First-principles data

Sn<sub>5</sub>GeSi<sub>3</sub>C (Cm, No. 8), at 0.5 GPa by DFT-r2SCAN -> calculated band-gap energy 0.0 eV
ordered TiSnTe<sub>0.5</sub>S<sub>1.5</sub>Se<sub>2</sub> (P1, No. 1) by DFT-HSE06 -> calculated band-gap energy 1.2 eV
GaAlB2N4 (Cm) by DFT-HSE06 -> calculated band-gap energy 5.3 eV
Cs<sub>2</sub>Rb<sub>2</sub>AuI<sub>3</sub> (Cmmm, No. 65) by DFT-HSE06 -> calculated band-gap energy 3.9 eV
CuSiO<sub>3</sub> (Pmma, No. 51), +0.5% biaxial strain in the (001) plane by PBEsol+SOC (remark: not the ground state) -> calculated band-gap energy 0.3 eV; vs lab value: unstrained CuSiO3 (dehydrated dioptase, R-3): band gap 3.52 eV (powder, 300 K, UV-VIS reflectance)
RuPb<sub>4</sub>P<sub>4</sub> (P1, No. 1) by rSCAN -> calculated band-gap energy 0.0 eV
NiAs-type NbS (P6<sub>3</sub>/mmc, No. 194), +2% uniaxial strain along [1-100], other dimensions held by HISS -> calculated band-gap energy 0.0 eV
Ca<sub>2</sub>BaTe<sub>3</sub> (P-3m1, No. 164), on the lattice of Ca2PbTe3 by DFT-HSE06 -> calculated band-gap energy 2.0 eV
Zr<sub>2</sub>PdAuCu<sub>2</sub>In<sub>2</sub> (P-4m2, No. 115) by HSE12s -> calculated band-gap energy 0.0 eV
AgAlO<sub>2</sub> (P6<sub>3</sub>/mmc, No. 194), -1% biaxial strain in the (0001) plane by OFR2 -> calculated band-gap energy 1.6 eV; vs lab value: unstrained AgAlO2 (orthorhombic β, Pna21): band gap 2.95 eV
L12 TaCo<sub>3</sub>, +0.8% biaxial strain in the (111) plane by LAK -> calculated band-gap energy 0.0 eV
In2GaAlP4 (Amm2) by DFT (LDA) -> calculated band-gap energy 1.0 eV; vs lab value: Al0.25Ga0.25In0.5P (alloy, F-43m): band gap 2.25 eV (disordered alloy, at direct-indirect crossover composition)
MoF3 (R-3c) by DFT-HSE06 (remark: not the ground state) -> calculated band-gap energy 3.3 eV
Rb<sub>2</sub>SeI<sub>4</sub> (I4/mmm, No. 139), on the lattice of K2SeI4 by DSH -> calculated band-gap energy 3.2 eV
TiNb (Imma) by DFT-HSE06 -> calculated band-gap energy 0.0 eV
CdPtSn (F-43m, No. 216) by DFT (LDA) -> calculated band-gap energy 0.0 eV
ordered Mg<sub>0.75</sub>Zn<sub>0.25</sub>O (Pm-3m, No. 221), -1% biaxial strain in the (001) plane by DFT-HSE06 -> calculated band-gap energy 4.1 eV
Ta<sub>2</sub>CoAl<sub>3</sub> (R-3m, No. 166) by mBEEF -> calculated band-gap energy 0.0 eV
BeH<sub>2</sub> (I-42d, No. 122) by optPBE-vdW -> calculated band-gap energy 5.1 eV
Ca<sub>2</sub>SrHf<sub>2</sub>O<sub>7</sub> (I4/mmm, No. 139) by HLE16 -> calculated band-gap energy 3.7 eV
ordered In<sub>0.25</sub>Al<sub>0.75</sub>P<sub>0.25</sub>Sb<sub>0.75</sub> (R3m, No. 160), -3% uniaxial strain along [11-20] by DD-r2SCANH+SOC -> calculated band-gap energy 0.9 eV
AgGaTe<sub>2</sub> (R3m, No. 160) by DFT-HSE06 -> calculated band-gap energy 0.0 eV; vs lab value: AgGaTe2 (chalcopyrite, I-42d): band gap 1.32 eV (298 K, direct)
SrAu<sub>4</sub>P<sub>2</sub> (R-3m, No. 166) by v2-sregTM -> calculated band-gap energy 0.0 eV
In<sub>3</sub>GaAl<sub>2</sub>N<sub>6</sub> (P3m1, No. 156) by DFT-HSE06 -> calculated band-gap energy 1.6 eV
GeAs<sub>4</sub>STe<sub>6</sub> (P-3m1, No. 164) by DFT-r2SCAN -> calculated band-gap energy 0.4 eV
LaRhAl<sub>4</sub>Si<sub>2</sub> (P4/mmm, No. 123), on the lattice of SrRhAl4Si2 by DFT-r2SCAN -> calculated band-gap energy 0.0 eV
Cd3PClI2 (Pm) by HSE12s -> calculated band-gap energy 2.0 eV
HgCd<sub>2</sub>Zn<sub>3</sub>Te<sub>6</sub> (P3m1, No. 156) by evGW@r2SCAN -> calculated band-gap energy 1.4 eV
thortveitite (Sc2Si2O7) (C2/m), -3% biaxial strain in the (100) plane by DFT-HSE06 -> calculated band-gap energy 6.4 eV
La2Ge2Se (R-3m), +0.75% shear strain between [0001] and [11-20] by HSE12 -> calculated band-gap energy 0.0 eV
HfSe2 (P63mc) by optB88-vdW -> calculated band-gap energy 0.7 eV; vs lab value: HfSe2 (1T octahedral layered, P-3m1): band gap 1.13 eV
LaK2RbBr6 (No. 146), on the lattice of RbK2LaI6 by M05 -> calculated band-gap energy 5.9 eV